DFT results

Task: estimate the r²SCAN result for Ga2AlSb3 (C2/m) (-2% biaxial strain in the (001) plane).
Answer: maximum first-shell bond length around antimony 3.320 Å and out-of-plane strain ε⊥ for the (001) orientation 2.012 %

Task: estimate the GGA-PBEsol result for Al2 Ni1 Ru1 (Fm3̄m, cubic).
Answer: bulk modulus 196 GPa

Q: What does LDA give for zinc germanium nitride (P6̄m2, hexagonal) (remark: doubtful: it relaxed to a cell whose proportions differ from the given one's by over 8%; without LO-TO splitting)?
A: The top zone-centre optical mode is 637 cm^-1.
In the lab, ZnGeN2 (Pna21) shows a highest zone-centre phonon of 785.9 cm⁻¹ (single crystal, polarized micro-Raman).

Task: estimate the r²SCAN result for yttrium hafnate (C2/m, monoclinic).
Answer: calculated band gap 4.90 eV

Task: estimate the RPBE+D3 result for indium oxide (R3̄, rhombohedral).
Answer: ΔE relative to R3̄c 63.45 meV atom⁻¹

Task: estimate the GGA-PBEsol result for CsCl-type CsBr (Pm-3m).
Answer: density ρ 4.639 g/cm^3, average distance from each atom to its closest neighbor 3.671 Å, length of lattice vector a 4.239 Å and average nearest-neighbor distance at the 8-coordinate Br site 3.671 Å
Measurements on CsBr (Pm-3m) find a density of 4.44 g/cm³ (cubic) and a = 4.29 Å (CsCl type (B2), 298 K).

Task: estimate the GGA-PBE result for ordered In₀.₂₅Ga₀.₂₅Al₀.₅N (P4̄2m, tetragonal) (remark: without LO-TO splitting).
Answer: top zone-centre optical mode 653 cm^-1

Q: What does HSE06@PBE give for cubic silicon nitride (at p = 15 GPa)?
A: The calculated band gap is 4.95 eV.
Measurements on Si3N4 (c (cubic), Fd-3m) at ambient pressure find a band gap of 4.8 eV.

Q: What does rVV10 give for Ca1 Se2 (I4/mmm, tetragonal) (uniaxial strain ∥ [001]: +1%)?
A: The volume per atom is 27.1 Å3/atom.

Task: estimate the r²SCAN result for yttrium chloride (P6₃/m, hexagonal) (uniaxial strain ∥ [0001]: -1.6%).
Answer: ⟨ε⊥⟩ 1.258 %

Task: estimate the r²SCAN result for C1 Hf1 W1 Zr1 (P6̄m2, hexagonal) (uniaxial strain ∥ [0001]: -1%).
Answer: length of lattice vector a 3.134 Å, c-axis length 15.31 Å, density ρ 11.87 g/cm^3, average distance from each atom to its closest neighbor 2.411 Å, minimum distance from Zr to its nearest neighbors 3.073 Å and maximum first-shell bond length around zirconium 3.238 Å

Q: What does GGA-PBE give for Hf1 Ni2 Si2 (I4/mmm, tetragonal)?
A: The volume per atom is 13.6 Å3/atom.